At the mBJ level, tetragonal AlScLu₂O₆ (I4/m) (at 4 GPa) shows an average electron effective mass of 0.94 m_0.
At the MACE-MPA-0 (machine-learned potential) level, orthorhombic Co₆Ti₂Ta (C222) (remark: without LO-TO splitting) shows a highest phonon wavenumber at q = 0 (without LO–TO splitting) of 242 cm⁻¹.
According to HSEsol, WMoO4 (P-6m2) (+2% biaxial strain in the (0001) plane, other dimensions held) has a computed electronic band gap of 0.6 eV.
At the PET-OMAD-S (machine-learned potential) level, rhombohedral Al₄InP₂As₃ (R3m) ([0001] axis strained uniaxially by -1%) shows a strain-induced change in total energy of 0.820 meV atom⁻¹ and a uniaxial normal stress (compression negative) of -1.161 GPa.
According to PBE, trigonal Zn₇CdS₈ (P3m1) (+1.8% shear, axes [0001] and [11̄00]) has an ε(0) of 10.
According to r2SCAN+rVV10, Ta2NbC3 (C2/m) (C2/m order) (remark: doubtful: it includes the strain energy of another functional's geometry) has an enthalpy of formation of -0.7 eV/atom.
At the PBE level, Heusler Co₂FeGe (Fm3̄m) shows a mean atomic volume of 12 Å3/atom.
At the r2SCAN0 level, trigonal GaInP₂ (P3m1) shows a computed electronic band gap of 2.2 eV. Experimentally, GaInP2 (alloy, F-43m) has a band gap of 1.9 eV (295 K).
At the LDA level, a freestanding sheet of BAs shows an E_vac − E_CBM of 4.4 eV.
According to r2SCAN+rVV10, Zr2SSe2Te (P3m1) (remark: doubtful: the gap is so narrow that the bands may be crossed or inverted) has a computed E_g^dir of 0.578 eV.
According to PBEsol, chalcopyrite ZnGeAs₂ ((001) biaxial strain, ε = +1.5%) has a mean atomic volume of 23 Å3/atom. In the lab, unstrained ZnGeAs2 (I-42d) shows a volume of 22.40 Å³/atom (diffraction).
At the r2SCAN+D3(BJ) level, monoclinic In₈Te₃Se₃S₂ (Pm) shows an average electron effective mass of 0.12 m_0.
According to PW91, a freestanding sheet of ScBi₂SbTe₆ has a computed electronic band gap of 1.0 eV.
At the MACE-MPA-0 (machine-learned potential) level, Au2PbHfO4 (P-3m1) shows a mean atomic volume of 16 Å3/atom.
At the RPBE level, tetragonal Mo₂Ti₂CN (I4̄m2) (at 3 GPa) shows a DOS within ~0.2 eV of E_F of 0.832 states/eV per atom.
At the PBEsol level, orthorhombic TiHfSrBaO₆ (Pmmm) shows a reciprocal of the direction-averaged inverse hole effective mass of 1.223 m_0.
At the PBEsol level, tetragonal NiPt₂Fe (P4/mmm) ((110) biaxial strain, ε = +2%) shows a mean atomic volume of 14 Å3/atom.
According to rev-vdW-DF2, orthorhombic MoWTiSi₆ (Fmm2) has a mean atomic volume of 14 Å3/atom.
According to PBE, tetragonal Pd₂BaPAs (P4/mmm) ((001) biaxial strain, ε = +2%) has a mean atomic volume of 23 Å3/atom.
At the PET-MAD-S 1.6 (machine-learned potential) level, tetragonal ScYN₂ (P4/mmm) shows a min. optical phonon freq. at Γ (imag. as negative) of 36.71 cm⁻¹.
According to BLYP, tetragonal SnC₃ (P4̄m2) has a VRH shear modulus G of 94.71 GPa, a Young's modulus (Voigt–Reuss–Hill average) of 237.8 GPa, a second-order elastic constant C11 of 327.2 GPa, a second-order elastic constant C12 of 32.09 GPa and a second-order elastic constant C13 of 89.21 GPa.
At the PBEsol level, rhombohedral CrTa₄C₅ (R3̄m) shows a DOS within ~0.2 eV of E_F of 0.360 states/eV per atom, a DOS spin polarization near E_F of 15.30 % and a largest local magnetic moment (spin contribution) of 1.733 μB.
According to revPBE, ZrWC2 (P-6m2) has a DOS within ~0.2 eV of E_F of 0.666 states/eV per atom and an average band velocity magnitude at E_F of 2.970 10⁵ m/s.
According to AM05, rhombohedral Sn₂ZrAg₂Sr (R3m) ((0001) biaxial strain, ε = -0.8%) has a DOS within ~0.2 eV of E_F of 0.199 states/eV per atom, a strain-induced change in total energy of 1.290 meV atom⁻¹ and an average in-plane stress (tensile positive) of -1.032 GPa.